Calculated properties

Formula; Symmetry; Case; observed; Theory; Result
Cu2MgS4Si; Pmn21; -; volume 18.83 Å³/atom (293 K, diffraction); OFR2; volume 18.4 Å³ per atom
LuCo3B2; P6/mmm; -; -; vdW-DF3-opt2; net moment 0.00 μB per atom
KTP-type O5PTiTl; -; -; volume 13.72 Å³/atom (293 K, diffraction); PBE; volume 14.4 Å³ per atom
CeP12Ru4; Im-3; -; -; SCAN; spin moment of Ce 0.65 μB
rock-salt TiC; Fm-3m; -; volume 10.13 Å³/atom (diffraction); r2SCAN+D3; volume 10.0 Å³ per atom
B4U; P4/mbm; -; cohesive energy 6.36 eV per atom (tetragonal, atomization energy from thermochemical data at 298 K); r²SCAN; cohesive energy 6.61 eV per atom
m-Li2O3Zr; -; -; a = 5.422, b = 9.022, c = 5.419 Å (neutron powder diffraction, on the paper's own axes); r²SCAN; "lattice constant a 5.375 Å; cell angle β 112.07 degrees"
AsClHg3S4; P63mc; r²SCAN-relaxed geometry; band gap 2.41 eV (optical absorption); HSE06; computed band gap 2.33 eV
B6Si; Pm-3m; -; a = 4.13 Å (diffraction); r²SCAN; lattice constant a 4.130 Å
CaC2-type C2Lu; -; -; a = 3.563, c = 5.964 Å (CaC2 type, 297 K, neutron diffraction); OFR2; "lattice constant a 3.531 Å; lattice constant c 6.006 Å"
Bi2I4O13; P212121; -; volume 15.62 Å³/atom (163 K, diffraction); rVV10; volume 16.1 Å³ per atom
γ′-AlNi3; -; -; ordered moment 0.075 μB (cubic Cu3Au type (L1_2), for Ni, magnetisation); r²SCAN; spin moment of Ni 0.36 μB
C15 Fe2Gd; Fd-3m; -; -; optB86b-vdW; volume 15.6 Å³ per atom
AgK2S4V; Fddd; -; a = 5.807, b = 12.939, c = 22.296 Å (diffraction, on the paper's own axes); revPBE+D3; "lattice constant a 5.731 Å; lattice constant b 12.643 Å; lattice constant c 21.719 Å"
ordered In0.5Al0.5P; I-42d; -; In0.5Al0.5P (zincblende random alloy, F-43m): smallest direct gap 2.6 eV (film, low-temperature optical absorption); BLYP; computed band gap 1.34 eV
FeB-type SiTh; -; -; formation enthalpy -126 kJ/mol (298 K); rev-vdW-DF2; energy of formation -0.69 eV per atom